compound & space group & functional & remark & result & observed \\
\hline
Hf3Ti3GeSi2 & P-62m & PET-MAD-S 1.6 (machine-learned potential) & - & C44 96.64 GPa; Poisson's ratio νH in the Hill approximation 0.254; longitudinal wave velocity of the polycrystalline aggregate 5.073 km/s; polycrystalline shear wave velocity 2.915 km/s; Debye temperature ΘD from the average sound velocity 372.2 K & - \\
ScFe3 & R-3m, rhombohedral & MACE-MPA-0 (machine-learned potential) & - & C44 66.60 GPa; Poisson's ratio νH in the Hill approximation 0.261 & - \\
Nb4ZnSi & P4/mcc, tetragonal & PET-OMAD-S (machine-learned potential) & - & C44 104.5 GPa; Poisson's ratio νH in the Hill approximation 0.296; longitudinal wave velocity of the polycrystalline aggregate 5.758 km/s; polycrystalline shear wave velocity 3.100 km/s; Debye temperature ΘD from the average sound velocity 407.7 K & - \\
rock salt cadmium(II) sulfide & - & PET-OMat-S (machine-learned potential) & - & C44 33.38 GPa; Poisson's ratio νH in the Hill approximation 0.287; longitudinal wave velocity of the polycrystalline aggregate 4.365 km/s; polycrystalline shear wave velocity 2.386 km/s; Debye temperature ΘD from the average sound velocity 287.8 K & CdS (P63mc): Poisson's ratio = 0.364 (isotropic average of measured elastic constants), longitudinal speed of sound = 4.5 km/s (single crystal, 300 K, piezoelectrically active mode), transverse speed of sound = 1.79 km/s; CdS (wurtzite, P63mc): Debye temperature = 219 K (0 K) \\
InAl2PSb2 & P3m1, trigonal & PET-MAD-S 1.6 (machine-learned potential) & - & C44 25.64 GPa; Poisson's ratio νH in the Hill approximation 0.289; Vickers hardness HV from an empirical formula 4.094 GPa; longitudinal wave velocity of the polycrystalline aggregate 4.567 km/s; polycrystalline shear wave velocity 2.488 km/s; Debye temperature ΘD from the average sound velocity 272.1 K & - \\
MgScPd4Sn2 & R-3m, rhombohedral & PET-OMat-S (machine-learned potential) & - & C44 25.85 GPa; Poisson's ratio νH in the Hill approximation 0.379; longitudinal wave velocity of the polycrystalline aggregate 4.224 km/s; polycrystalline shear wave velocity 1.868 km/s; Debye temperature ΘD from the average sound velocity 241.4 K & - \\
CrTi2MoN4 & P3m1, trigonal & MACE-MPA-0 (machine-learned potential) & - & C44 121.6 GPa; Poisson's ratio νH in the Hill approximation 0.295; longitudinal wave velocity of the polycrystalline aggregate 9.070 km/s; polycrystalline shear wave velocity 4.892 km/s; Debye temperature ΘD from the average sound velocity 767.5 K & - \\
MgCd2Sn2Se5 & R3m & MACE-MPA-0 (machine-learned potential) & - & C44 24.84 GPa; Poisson's ratio νH in the Hill approximation 0.321; longitudinal wave velocity of the polycrystalline aggregate 3.711 km/s; polycrystalline shear wave velocity 1.904 km/s; Debye temperature ΘD from the average sound velocity 217.9 K & - \\
MgScAu2Si2 & P-6m2 & PET-OMat-S (machine-learned potential) & - & C44 31.17 GPa; Poisson's ratio νH in the Hill approximation 0.320; longitudinal wave velocity of the polycrystalline aggregate 4.302 km/s; polycrystalline shear wave velocity 2.213 km/s; Debye temperature ΘD from the average sound velocity 282.6 K & - \\
strontium zincate (SrZnO2) & P3121, trigonal & MACE-MPA-0 (machine-learned potential) & - & C44 31.12 GPa; maximum phonon frequency at Γ (simulation cell) 563.5 cm⁻¹; Poisson's ratio νH in the Hill approximation 0.350; longitudinal wave velocity of the polycrystalline aggregate 5.114 km/s; polycrystalline shear wave velocity 2.456 km/s; Debye temperature ΘD from the average sound velocity 327.5 K & - \\
lanthanum yttriate (LaYO3) & R-3, rhombohedral & GGA-PBEsol & - & C44 47.37 GPa; Poisson's ratio νH in the Hill approximation 0.330; longitudinal wave velocity of the polycrystalline aggregate 5.689 km/s; polycrystalline shear wave velocity 2.869 km/s; Debye temperature ΘD from the average sound velocity 382.6 K & - \\
MgZn3Se3Te & P3m1, trigonal & PET-OMAD-S (machine-learned potential) & - & C44 17.23 GPa; Poisson's ratio νH in the Hill approximation 0.326; longitudinal wave velocity of the polycrystalline aggregate 4.089 km/s; polycrystalline shear wave velocity 2.077 km/s; Debye temperature ΘD from the average sound velocity 237.9 K & - \\
Pd3AgCu2 & P-3m1, trigonal & PET-OMAD-S (machine-learned potential) & - & C44 48.60 GPa; Poisson's ratio νH in the Hill approximation 0.342; longitudinal wave velocity of the polycrystalline aggregate 4.675 km/s; polycrystalline shear wave velocity 2.289 km/s; Debye temperature ΘD from the average sound velocity 318.2 K & - \\
MnTe2 & P-3m1 & LDA & doubtful & C44 22.52 GPa; magnetocrystalline anisotropy energy (MAE, easy axis positive) 0.221 meV per atom; K_MCA (> 0 for an easy axis) 1.558 MJ/m³; μ_orb of the most magnetic element 0.073 μB; Poisson's ratio νH in the Hill approximation 0.260 & - \\
CaMgS2O8 & P-3m1, trigonal & r²SCAN & - & C44 44.44 GPa; Poisson's ratio νH in the Hill approximation 0.281; longitudinal wave velocity of the polycrystalline aggregate 7.002 km/s; polycrystalline shear wave velocity 3.865 km/s; Debye temperature ΘD from the average sound velocity 556.0 K & - \\
Ru4CoAl5 & P4/mmm, tetragonal & MACE-MPA-0 (machine-learned potential) & - & C44 117.0 GPa; Poisson's ratio νH in the Hill approximation 0.241; longitudinal wave velocity of the polycrystalline aggregate 6.801 km/s; polycrystalline shear wave velocity 3.972 km/s; Debye temperature ΘD from the average sound velocity 554.3 K & - \\